crystal  space group  case  functional  remark  result  lab value
chalcopyrite ZnGeAs₂  -  -  mBJ  -  theoretical maximum bandgap in the neighbourhood of the Fermi energy 1.115 eV; theoretical E_gap (HOMO-LUMO) 1.115 eV  band gap = 1.15 eV
Al₄ZnMgO₈  R3m  neutral V_Mg center, supercell of 56 atoms  MS0  -  theoretical maximum bandgap in the neighbourhood of the Fermi energy 3.436 eV; theoretical E_gap (HOMO-LUMO) 0.000 eV  -
GaBPSb  P3m1  Sn_P center, substituted fraction x = 1/9  r2SCAN-L  -  theoretical maximum bandgap in the neighbourhood of the Fermi energy 0.478 eV; theoretical E_gap (HOMO-LUMO) 0.000 eV  -
MnMg₂Se₃  Cm  neutral V_Mg center, supercell of 30 atoms  DFT-HSE06  not the ground state  theoretical maximum bandgap in the neighbourhood of the Fermi energy 2.185 eV; total spin moment ms of the cell 23 μ_B; maximum local spin moment 4.448 μ_B  -
Cr₂Ba₃S₆  R3̄c  N_S center, substituted fraction x = 1/24  r2SCANh  not the ground state  theoretical maximum bandgap in the neighbourhood of the Fermi energy 1.439 eV; theoretical E_gap (HOMO-LUMO) 1.439 eV; total spin moment ms of the cell 23 μ_B; maximum local spin moment 3.702 μ_B  -
15R-SiC  -  Sn_Si center (site 3 of 5), substituted fraction x = 1/20  PBE0  -  theoretical maximum bandgap in the neighbourhood of the Fermi energy 3.419 eV; theoretical E_gap (HOMO-LUMO) 3.419 eV  undoped SiC (15R, R3m): band gap = 3.0 eV (indirect)
BiYO₃  R3c  Si_Bi center, substituted fraction x = 1/6  RS-DDH  -  theoretical maximum bandgap in the neighbourhood of the Fermi energy 2.969 eV; theoretical E_gap (HOMO-LUMO) 2.969 eV; total spin moment ms of the cell 1 μ_B; maximum local spin moment 0.287 μ_B  BiYO3 (defective fluorite-type cubic, Fm-3m): smallest direct gap = 3.6 eV (film, spectroscopic ellipsometry and optical transmission)
chalcopyrite CuAlS2  I-42d  Hg substituting for Cu, 6.25% Hg  DFT-HSE06  -  theoretical maximum bandgap in the neighbourhood of the Fermi energy 1.823 eV; theoretical E_gap (HOMO-LUMO) 0.634 eV; total spin moment ms of the cell 1 μ_B; maximum local spin moment 0.291 μ_B  undoped CuAlS2 (chalcopyrite, I-42d): band gap = 3.49 eV
Ga₂Ag₂S₃Te  C2  Sn_Ga center, substituted fraction x = 1/8  DFT-HSE06  -  theoretical maximum bandgap in the neighbourhood of the Fermi energy 0.958 eV; theoretical E_gap (HOMO-LUMO) 0.000 eV  -
Ta₃TeI₇  P6₃mc  Se_I center (site 2 of 3), substituted fraction x = 1/28  HSE06+D3(BJ)  -  theoretical maximum bandgap in the neighbourhood of the Fermi energy 0.775 eV; theoretical E_gap (HOMO-LUMO) 0.775 eV; total spin moment ms of the cell 1 μ_B; maximum local spin moment 0.287 μ_B  -
Al₃As₂Sb  P6₃mc  Sn_As center (site 1 of 2), substituted fraction x = 1/16  DFT-HSE06  -  theoretical maximum bandgap in the neighbourhood of the Fermi energy 1.147 eV; theoretical E_gap (HOMO-LUMO) 0.000 eV  -
Rb4AuBr3  Cmmm  -  HISS  -  theoretical maximum bandgap in the neighbourhood of the Fermi energy 3.946 eV; theoretical E_gap (HOMO-LUMO) 3.946 eV  -
CuBaAsS₄  I4̄  Se_S center, doped with 6.25% selenium  WC  -  theoretical maximum bandgap in the neighbourhood of the Fermi energy 1.211 eV; theoretical E_gap (HOMO-LUMO) 1.211 eV  -
chalcopyrite AlAgS₂  -  W_Ag center, substituted fraction x = 1/8  r2SCAN+rVV10  -  theoretical maximum bandgap in the neighbourhood of the Fermi energy 0.638 eV; theoretical E_gap (HOMO-LUMO) 0.154 eV  undoped AlAgS2 (I-42d): band gap = 3.13 eV (single crystal, room-temperature gap)
SrPS3  P21/c  -  B3LYP  -  theoretical maximum bandgap in the neighbourhood of the Fermi energy 4.689 eV; theoretical E_gap (HOMO-LUMO) 4.689 eV  -
Zn₄Cd₄S₅Te₃  P3m1  neutral V_Te center (next to 1 Cd and 3 Zn), supercell of 48 atoms  DFT-r2SCAN  -  theoretical maximum bandgap in the neighbourhood of the Fermi energy 0.383 eV; theoretical E_gap (HOMO-LUMO) 0.383 eV  -
half-Heusler RhThSb  -  P_Sb center, substituted fraction x = 1/8  DFT-HSE06  -  theoretical maximum bandgap in the neighbourhood of the Fermi energy 1.122 eV; theoretical E_gap (HOMO-LUMO) 1.122 eV  -
CdBa₂Te₃  Pnma  -  DSH  -  theoretical maximum bandgap in the neighbourhood of the Fermi energy 2.535 eV; theoretical E_gap (HOMO-LUMO) 2.535 eV  -
GeBi₄Te₇  P3̄m1  -  DFT-PBEsol  -  theoretical maximum bandgap in the neighbourhood of the Fermi energy 0.561 eV; theoretical E_gap (HOMO-LUMO) 0.561 eV  band gap = 0.21 eV (electrical resistivity)
Ga₂In₃Sb₅  F222  -  DFT-HSE06  -  theoretical maximum bandgap in the neighbourhood of the Fermi energy 0.299 eV; theoretical E_gap (HOMO-LUMO) 0.299 eV  -
BiY₂SbO₈  Cmmm  neutral Bi_Y center, supercell of 24 atoms  DFT (LDA)  -  theoretical maximum bandgap in the neighbourhood of the Fermi energy 1.217 eV; theoretical E_gap (HOMO-LUMO) 0.000 eV  -
TiS3  P21/m  Ni substituting for S (site 3 of 3), 1 in 24  DFT-HSE06  -  theoretical maximum bandgap in the neighbourhood of the Fermi energy 1.283 eV; theoretical E_gap (HOMO-LUMO) 1.283 eV  undoped TiS3 (P21/m): band gap = 0.9 eV (77 K, photocurrent spectroscopy)
Ta₄SrO₁₁  P6₃22  Mn_Ta center (site 2 of 2), substituted fraction x = 1/8  PBEsol+U  -  theoretical maximum bandgap in the neighbourhood of the Fermi energy 1.359 eV; theoretical E_gap (HOMO-LUMO) 0.033 eV  -
Cu2ZnSnSe4  I-42m  C substituting for Se, 1 in 16  DFT-HSE06  doubtful: the run may have ended in a false, metastable or unconverged electronic or spin state  theoretical maximum bandgap in the neighbourhood of the Fermi energy 0.263 eV; theoretical E_gap (HOMO-LUMO) 0.000 eV  undoped Cu2ZnSnSe4 (kesterite, I-4): band gap = 1.0 eV (approximate value)
Pd₅Na₁₀S₉O  Cm  close dopant pair  HSE12  -  theoretical maximum bandgap in the neighbourhood of the Fermi energy 2.492 eV; theoretical E_gap (HOMO-LUMO) 2.492 eV  -
ZnSiO₃  R3m  N_O center (site 1 of 3), doped with 4.76% nitrogen  GW (G0W0@r2SCAN)  -  theoretical maximum bandgap in the neighbourhood of the Fermi energy 3.103 eV; theoretical E_gap (HOMO-LUMO) 3.103 eV  -
chalcopyrite CuBS₂  -  -  HISS  -  theoretical maximum bandgap in the neighbourhood of the Fermi energy 3.205 eV; theoretical E_gap (HOMO-LUMO) 3.205 eV  band gap = 3.61 eV (powder, UV-Vis diffuse reflectance)
NiCdRb₂F₆  Fm3̄m  -  DFT-r2SCAN  not the ground state  theoretical maximum bandgap in the neighbourhood of the Fermi energy 3.002 eV; theoretical E_gap (HOMO-LUMO) 3.002 eV  -
MgZn2O3  P21/m  -  evGW0@r2SCAN  -  theoretical maximum bandgap in the neighbourhood of the Fermi energy 4.290 eV; theoretical E_gap (HOMO-LUMO) 4.290 eV  MgZn2O3 (alloy, P63mc): band gap = 3.99 eV (film, optical transmission)
alpha-CuI₂O₆  -  F_O center (site 3 of 6), substituted fraction x = 1/24  DFT-r2SCAN  -  theoretical maximum bandgap in the neighbourhood of the Fermi energy 1.014 eV; theoretical E_gap (HOMO-LUMO) 0.000 eV  -
Ca₃Li₄Si₂N₆  C2/m  -  DFT-HSE06  -  theoretical maximum bandgap in the neighbourhood of the Fermi energy 3.521 eV; theoretical E_gap (HOMO-LUMO) 3.521 eV  -
AlGa₂N₂P  Imm2  neutral P_N center, supercell of 30 atoms  DFT-r2SCAN  -  theoretical maximum bandgap in the neighbourhood of the Fermi energy 0.800 eV; theoretical E_gap (HOMO-LUMO) 0.800 eV  -